Simulation summary

According to mBEEF, As4HgIn4S (R3m) (remark: doubtful: the gap is so narrow that the bands may be crossed or inverted) has a theoretical smallest direct gap of 0.021 eV.
According to DFT-PBEsol, H6MgRbRh (F-43m) has a mean electronic relative permittivity of 4.537, a long-wavelength refractive index (mean over directions) of 2.130 and a birefringence (extraordinary less ordinary index) of 0.000.
According to HISS, Cd2Pt3Si (R-3m) has a volume of 16 Å³/atom.
At the DFT-PBEsol level, AsSeO (I4/mmm) shows a formation energy of -0.4 eV/atom.
According to DFT-HSE06, Zn3CdC4N8 (R-3m) (remark: doubtful: it includes the strain energy of another functional's geometry) has an energy of mixing from CdCN2 and ZnCN2 in the R-3m structure of 14.71 meV/atom.
At the PBEsol+D3(BJ) level, AsCd4P2Rb (R-3m) shows a formation energy of -0.2 eV/atom.
According to DFT-r2SCAN, Mg3O4Zn (Pmm2) has a formation energy of -2.6 eV/atom.
At the DFT-r2SCAN level, NiWO4 (P2/c) (-2% biaxial strain in the (001) plane) (remark: not the ground state) shows a lowest optical phonon at the zone centre (negative if imaginary) of 97.32 cm⁻¹.
According to PET-OMat-S (machine-learned potential), NbV2Au9 (P-3m1) has a volume of 18 Å³/atom.
According to DFT-r2SCAN, InGa3O6 (R-3) (on the lattice of InAl3O6) has a theoretical smallest direct gap of 3.789 eV. Experimentally, In0.5Ga1.5O3 (alloy, monoclinic beta-Ga2O3 type (dominant), C2/m) has a band gap of 4.55 eV (film).
According to DFT-PBEsol, CoPd (P4/mmm) (remark: not the ground state) has a volume of 13 Å³/atom.
According to DFT (LDA), BrClGe3S2 (Cm) has a lowest optical phonon at the zone centre (negative if imaginary) of 23.55 cm⁻¹.